Calculated properties

Formula; Symmetry; Case; Theory; Remark; Result; experiment
hexagonal LaCeCu2Sn2; P-6m2; -; PBEsol; -; computed band gap 0.00 eV; -
trigonal ordered W0.5Mo0.5SSe; P3m1; -2.4% (0001) biaxial strain; GFN1-xTB (tight binding); doubtful: it relaxed to a cell whose proportions differ from the given one's by over 8%; computed band gap 0.02 eV; W0.5Mo0.5SSe (alloy, P63/mmc): optical gap = 1.74 eV (nanostructure, UV-Vis absorbance)
cubic aluminum nitride; F-43m; -; HSE06@PBE; -; computed smallest direct gap 5.346 eV; AlN (F-43m): smallest direct gap = 5.93 eV (film, spectroscopic ellipsometry)
tetragonal Ni2CoPd; P4/mmm; -; PET-OMat-S (machine-learned potential); -; volume 12.0 Å³/atom; -
LaInSTe; R3m; -; PBEsol; -; formation energy -1.21 eV/atom; -
CuInF4; C2/m; -2.4% biaxial strain in the (001) plane; LDA; -; volume 12.7 Å³/atom; -
cubic strontium titanate; Pm-3m; same cell size and shape as SrSnO3; AM05; -; mean electron effective mass 0.61 m_e; SrTiO3 (Pm-3m): electron mass = 1.8 mₑ (roughly, a density-of-states mass, at light doping, below 9 K, from the electronic specific heat, on Nb-doped single crystals)
Tl2CsScF6; I4/m; at 8 GPa; PBEsol; -; mean electron effective mass 0.46 m_e; -
orthorhombic ordered Ba0.5Sr0.5ZrO3; Amm2; -; WC; doubtful: it includes the strain energy of another functional's geometry; formation energy -3.48 eV/atom; -
Ta2O5; Cmmm; -1% biaxial strain in the (100) plane; RPBE; -; volume 14.1 Å³/atom; unstrained Ta2O5 (Pmmm): volume = 12.73 Å³/atom (diffraction)
orthorhombic GeZr2TiO8; Pmm2; -; LDA; -; "density 5.827 g/cm³; mean distance to the nearest neighbour 1.934 Å; lattice constant a 3.415 Å; lattice constant b 6.969 Å; lattice constant c 5.159 Å; mean distance from the Ge site to its 8 nearest neighbours 2.165 Å"; -
tetragonal CoPtPd2Ni4; P4mm; -; r2SCAN; -; volume 12.4 Å³/atom; -
PdNiGe2; P21/m; +1% biaxial strain in the (001) plane; PBE; -; volume 15.3 Å³/atom; -
monoclinic Gd5Sb2O10Br; C2/m; -; PBE+U; -; "lattice constant a 12.43 Å; lattice constant b 5.743 Å; lattice constant c 9.017 Å; β of the conventional cell 113.6 °"; -
SnZrTi2O8; Pmm2; at 9 GPa; PBEsol; -; "lattice constant a 3.423 Å; lattice constant b 3.445 Å; lattice constant c 10.19 Å; density 5.994 g/cm³; mean distance to the nearest neighbour 1.963 Å; shortest distance from Sn to its first shell of neighbours 1.997 Å"; -
tetragonal BiCuSeO; P4/nmm; -1% (110) biaxial strain; LDA; doubtful: the gap is so narrow that the bands may be inverted; hole mass (harmonic mean over directions) 0.399 m_e; unstrained BiCuSeO (P4/nmm): hole mass = 0.6 m_e (powder)
tetragonal Pb2OS; P-4m2; -; rev-vdW-DF2; without LO-TO splitting; highest zone-center phonon frequency 236 cm-1; -
tetragonal KAgTe; P4/nmm; +0.5% [100] uniaxial strain; PET-MAD-S 1.6+D3(BJ) (machine-learned potential); -; "energy relative to the unstrained cell 0.086 meV/atom; uniaxial stress, positive in tension 0.197 GPa"; -
YMoSi; P4/nmm; -; PBEsol; -; volume 18.9 Å³/atom; -
SnCdS2; P4/mmm; +2% uniaxial strain along [100]; PET-OMAD-S (machine-learned potential); without LO-TO splitting; highest zone-center phonon frequency 200 cm-1; -
monoclinic Sr2HfRuO6; C2/m; +4.5% (001) biaxial strain; MS2; -; "density of states within about 0.2 eV of the Fermi level 0.124 states/eV per atom; spin polarisation near the Fermi level -91.18 %; largest spin moment on one atom 1.478 μB"; -
monoclinic ordered Mg0.5Cd0.5SnO3; Cm; -3% [100] uniaxial strain; PBE; doubtful; hole mass (harmonic mean over directions) 5.342 m_e; -
orthorhombic MoReS4; Pmma; +1.5% [010] uniaxial strain; PBE+D3(BJ); -; "density of states within about 0.4 eV of the Fermi level 0.440 states/eV per atom; energy relative to the unstrained cell 1.618 meV/atom; uniaxial stress, positive in tension 1.934 GPa"; -
Al4PAs3; P-4m2; -; PBEsol; -; formation energy -0.46 eV/atom; -